{"formula": "HfSeTe", "sg": "P3m1", "case": "at 2 GPa", "xc": "DFT-r2SCAN", "N(EF) [states/eV per atom]": 0.176, "avg. Fermi velocity vF [10⁵ m/s]": 3.952}
{"formula": "hexagonal tungsten bismuth iodide (WBiI)", "sg": "P-6m2", "xc": "rev-vdW-DF2", "N(EF) [states/eV per atom]": 0.975}
{"formula": "cubic iron nickel nitride (Fe3NiN)", "sg": "Pm-3m", "case": "+1.5% uniaxial deformation along [110]", "xc": "DFT-PBEsol", "remark": "doubtful", "N(EF) [states/eV per atom]": 1.059}
{"formula": "PtNiGe2", "sg": "Pmn21", "xc": "SCAN", "N(EF) [states/eV per atom]": 0.307}
{"formula": "fcc Ir", "sg": "Fm-3m", "experiment": "shear modulus 210 GPa (fcc, 293 K), Young's modulus 538 GPa (293 K), C11 600 GPa (fcc, 298 K, adiabatic), C12 242 GPa (fcc, 298 K)", "xc": "DFT-r2SCAN", "N(EF) [states/eV per atom]": 0.901, "avg. Fermi velocity vF [10⁵ m/s]": 8.236, "shear modulus (VRH average) [GPa]": 239.5, "Hill-averaged Young's modulus [GPa]": 593.4, "elastic modulus C11 [GPa]": 635.2, "elastic modulus C12 [GPa]": 250.2}
{"formula": "WC-type MoC", "xc": "DFT-PBEsol", "N(EF) [states/eV per atom]": 0.203, "avg. Fermi velocity vF [10⁵ m/s]": 5.824}
{"formula": "cubic praseodymium nickel titanium oxide (Pr2NiTiO6)", "sg": "Fm-3m", "case": "under an applied pressure of 12 GPa", "xc": "DFT-PBEsol", "N(EF) [states/eV per atom]": 2.170, "largest atomic spin magnetic moment [μB]": 2.033}
{"formula": "orthorhombic iridium molybdenum oxide (IrMoO4)", "sg": "Cmmm", "case": "under an applied pressure of 5 GPa", "xc": "DFT-PBE", "remark": "not the ground state", "N(EF) [states/eV per atom]": 0.362, "spin polarisation near the Fermi level [%]": 23.30, "largest atomic spin magnetic moment [μB]": 0.588}
{"formula": "SnSSe", "sg": "P-3m1", "xc": "rev-vdW-DF2", "N(EF) [states/eV per atom]": 0.607}
{"formula": "hexagonal lanthanum silver oxide (LaAgO2)", "sg": "P-6m2", "xc": "DFT-PBE", "N(EF) [states/eV per atom]": 0.046}
{"formula": "monoclinic Ta5Nb intermetallic", "sg": "P2/m", "case": "+1.2% uniaxial deformation along [001]", "xc": "DFT-PBEsol", "N(EF) [states/eV per atom]": 1.264, "strain energy Es [meV per atom]": 1.446, "uniaxial stress (tension positive) [GPa]": 2.169}
{"formula": "hexagonal IrPd3 intermetallic", "sg": "P-6m2", "case": "constrained to the IrRh3 lattice", "xc": "DFT (LDA)", "N(EF) [states/eV per atom]": 1.629}
{"formula": "Co3Al4", "sg": "C2/m", "xc": "PBE+rVV10L", "N(EF) [states/eV per atom]": 0.875}
{"formula": "orthorhombic Pd3Zn3Al2 intermetallic", "sg": "Pmm2", "case": "under an applied pressure of 12 GPa", "xc": "DFT-PBE", "N(EF) [states/eV per atom]": 0.276}
{"formula": "TaV2MoCN3", "sg": "P3m1", "case": "+2.4% biaxial strain in the (0001) plane", "xc": "LDA (VWN)", "N(EF) [states/eV per atom]": 0.299}
{"formula": "trigonal Ge2Ga2Te5", "sg": "P-3m1", "xc": "DFT-r2SCAN", "N(EF) [states/eV per atom]": 0.331}
{"formula": "WReO6", "case": "sheet, on the lattice of WMoO6", "xc": "DFT-PBEsol", "N(EF) [states/eV per atom]": 0.233}
{"formula": "orthorhombic VNiCu intermetallic", "sg": "Imm2", "xc": "vdW-DF-cx", "N(EF) [states/eV per atom]": 0.667, "avg. Fermi velocity vF [10⁵ m/s]": 3.609}
{"formula": "hexagonal MgB2", "experiment": "shear modulus 115.6 GPa (polycrystal, 295 K, resonant ultrasound spectroscopy), Young's modulus 272.5 GPa (ceramic, resonant ultrasound spectroscopy)", "xc": "DFT-PBE", "N(EF) [states/eV per atom]": 0.237, "avg. Fermi velocity vF [10⁵ m/s]": 8.345, "shear modulus (VRH average) [GPa]": 119.5, "Hill-averaged Young's modulus [GPa]": 282.4, "elastic modulus C11 [GPa]": 425.4, "elastic modulus C12 [GPa]": 52.49}
{"formula": "tetragonal BiPb2PO6", "sg": "P4/mmm", "case": "constrained to the Pb2BiVO6 lattice", "xc": "DFT (LDA)", "N(EF) [states/eV per atom]": 0.187}
{"formula": "HfTa", "sg": "Cmmm", "case": "on the lattice of TiTa", "xc": "LDA+SOC", "N(EF) [states/eV per atom]": 1.532, "avg. Fermi velocity vF [10⁵ m/s]": 4.778}
{"formula": "monoclinic NiPtGeSi", "sg": "P2_1", "case": "biaxially strained by +3% in the (100) plane", "xc": "DFT-r2SCAN", "N(EF) [states/eV per atom]": 0.452}
{"formula": "orthorhombic Cu5CoSn2 intermetallic", "sg": "Pmm2", "case": "under an applied pressure of 5 GPa", "xc": "DFT-PBE", "N(EF) [states/eV per atom]": 0.521}
{"formula": "trigonal AlBSb2", "sg": "P3m1", "xc": "DFT-PBE", "N(EF) [states/eV per atom]": 0.079}
{"formula": "tetragonal AuCs2SbCl6", "sg": "P4/mmm", "xc": "r2SCAN+SOC", "remark": "doubtful: the k-mesh, or the interpolation on it, may be too coarse", "N(EF) [states/eV per atom]": 0.114}
{"formula": "monoclinic tin titanium sulfide (SnTiS4)", "sg": "P2/m", "case": "constrained to the SnGeS4 lattice", "xc": "DFT (LDA)", "N(EF) [states/eV per atom]": 0.184}
{"formula": "SnTiS2Se2", "case": "2D form, both in-plane lattice constants changed by +1.5%", "xc": "DFT-PBE", "N(EF) [states/eV per atom]": 0.216, "strain energy Es [meV per atom]": 3.492, "mean in-plane 2D stress (positive = tensile) [N/m]": 0.975}
{"formula": "rhombohedral CSi3", "sg": "R3m", "xc": "PW91", "N(EF) [states/eV per atom]": 0.211, "avg. Fermi velocity vF [10⁵ m/s]": 7.965}
{"formula": "hexagonal molybdenum rhenium telluride (MoReTe4)", "sg": "P-6m2", "xc": "DFT-PBE", "N(EF) [states/eV per atom]": 0.540, "largest atomic spin magnetic moment [μB]": 0.000}
{"formula": "Al3NSb2", "sg": "P3m1", "case": "-1.2% biaxial strain in the (0001) plane", "xc": "DFT-PBE", "N(EF) [states/eV per atom]": 0.244, "strain energy Es [meV per atom]": 2.163, "average of the two in-plane principal stresses (tension taken as positive) [GPa]": -1.078}
{"formula": "rhombohedral lithium vanadium selenide (LiVSe2)", "sg": "R-3m", "xc": "DFT-PBE", "N(EF) [states/eV per atom]": 1.471, "avg. Fermi velocity vF [10⁵ m/s]": 0.839, "spin polarisation near the Fermi level [%]": 100, "largest atomic spin magnetic moment [μB]": 1.815}
{"formula": "bcc Bi", "case": "under an applied pressure of 0.5 GPa", "xc": "DFT-PBE", "N(EF) [states/eV per atom]": 0.681, "avg. Fermi velocity vF [10⁵ m/s]": 13.28}